We ran r2SCAN on AgBiF<sub>4</sub> (P4/mmm, tetragonal) and found that its volume is 15.2 Å³ per atom.

When CaC2-III (C2/m) is calculated with r2SCAN, the volume is 16.1 Å³ per atom. Experiment gives CaC2 (P-1) a volume of 16.32 Å³/atom (diffraction).

We ran r2SCAN+rVV10 on NaCl-type CeP and found that its volume is 25.6 Å³ per atom. In the lab, it shows a volume of 25.63 Å³/atom (diffraction).

We ran r2SCAN on InGa<sub>2</sub>N<sub>3</sub> (Cmc2<sub>1</sub>, orthorhombic) and found that its volume is 12.6 Å³ per atom.

We ran r2SCAN+rVV10 on Rb<sub>2</sub>P<sub>2</sub>S<sub>6</sub> (Immm, orthorhombic) and found that its volume is 26.6 Å³ per atom.

When Zn<sub>2</sub>SiSe<sub>4</sub> (I-42m, tetragonal) is calculated with r2SCAN, the volume is 24.0 Å³ per atom.

We ran r2SCAN on K3NaMo2O8 (C2/c) and found that its volume is 16.9 Å³ per atom. In the lab, K3NaMo2O8 (C2/c) shows a volume of 17.14 Å³/atom (290 K, diffraction).

When MoO<sub>3</sub> (Pc, monoclinic) is calculated with r2SCAN, the volume is 13.6 Å³ per atom. In experiments on MoO3 (Pnma), the volume is 12.69 Å³/atom (diffraction).

We ran r2SCAN on Ca2B2O5 (P212121) and found that its volume is 12.0 Å³ per atom. Experiment gives it a volume of 12.08 Å³/atom (diffraction).

We ran r2SCAN on Ti<sub>3</sub>Nb<sub>2</sub>C<sub>4</sub> (C2/m, monoclinic) and found that its volume is 11.7 Å³ per atom.

We ran r2SCAN on orthorhombic perovskite KCaF<sub>3</sub> and found that its volume is 16.6 Å³ per atom.

We ran r2SCAN+U on Na3NiF6 (P21/c) and found that its volume is 12.0 Å³ per atom. When it is measured, the volume is 12.11 Å³/atom (diffraction).

When orthorhombic perovskite FeTiO<sub>3</sub> is calculated with r2SCAN+U, the volume is 10.1 Å³ per atom. Experiment gives FeTiO3 (R-3) a volume of 10.53 Å³/atom (diffraction).

We ran r2SCAN+rVV10 on InGa<sub>2</sub>As<sub>3</sub> (Cc, monoclinic) and found that its volume is 24.2 Å³ per atom.

We ran r2SCAN on Pu<sub>3</sub>Pb (Pm-3m, cubic) and found that its volume is 27.9 Å³ per atom. Experiment gives it a volume of 26.57 Å³/atom (diffraction).

We ran r2SCAN on NdHo<sub>3</sub>S<sub>6</sub> (P2<sub>1</sub>/m, monoclinic) and found that its volume is 23.4 Å³ per atom.

When Ba<sub>2</sub>ZnUO<sub>6</sub> (Fm-3m, cubic) is calculated with r2SCAN, the volume is 14.8 Å³ per atom.

When AgInF4 (P21/c) is calculated with r2SCAN, the volume is 14.6 Å³ per atom.

We ran r2SCAN on KLu<sub>3</sub>F<sub>10</sub> (P6<sub>3</sub>mc, hexagonal) and found that its volume is 13.0 Å³ per atom. In experiments on it, the volume is 13.16 Å³/atom (293 K, diffraction).

When Ta<sub>2</sub>Se (P4/nmm, tetragonal) is calculated with r2SCAN+rVV10, the volume is 18.9 Å³ per atom. Experimentally, it has a volume of 18.67 Å³/atom (diffraction).

When Er2NiAs2 (P63/mmc) is calculated with r2SCAN, the volume is 19.9 Å³ per atom.

We ran r2SCAN on lanarkite (Pb<sub>2</sub>O(SO<sub>4</sub>)) and found that its volume is 15.7 Å³ per atom. Experiment gives it a volume of 15.39 Å³/atom (diffraction).

When YPO<sub>4</sub>·2H<sub>2</sub>O (C2/c, monoclinic) is calculated with r2SCAN+rVV10, the volume is 9.5 Å³ per atom.

We ran r2SCAN+rVV10 on WMo2Se4S2 (P3m1) and found that its volume is 20.4 Å³ per atom.

We ran r2SCAN on LiPr<sub>2</sub>(CN<sub>2</sub>)<sub>2</sub>F<sub>3</sub> (C2/c, monoclinic) and found that its volume is 12.3 Å³ per atom.

We ran r2SCAN on monoclinic Hg$_2$Ge$_2$AsP$_3$ (C2, monoclinic) and found that its volume is 23.1 Å³ per atom.

We ran r2SCAN on Na<sub>3</sub>BiO<sub>4</sub> (P2/c, monoclinic) and found that its volume is 12.9 Å³ per atom. In experiments on it, the volume is 13.08 Å³/atom (diffraction).

We ran r2SCAN+U on Sr<sub>3</sub>Ni<sub>2</sub>O<sub>5</sub> (Immm, orthorhombic) and found that its volume is 13.6 Å³ per atom.

We ran r2SCAN on Ba<sub>2</sub>NbN<sub>3</sub> (C2/c, monoclinic) and found that its volume is 20.2 Å³ per atom.

We ran r2SCAN+rVV10 on Dy(H<sub>2</sub>PO<sub>2</sub>)<sub>3</sub> (C2/m, monoclinic) and found that its volume is 12.4 Å³ per atom.

We ran r2SCAN+rVV10 on BaSn2IF5 (Pmma) and found that its volume is 19.9 Å³ per atom.

When Na<sub>4</sub>SnO<sub>3</sub> (Cc, monoclinic) is calculated with r2SCAN, the volume is 16.5 Å³ per atom.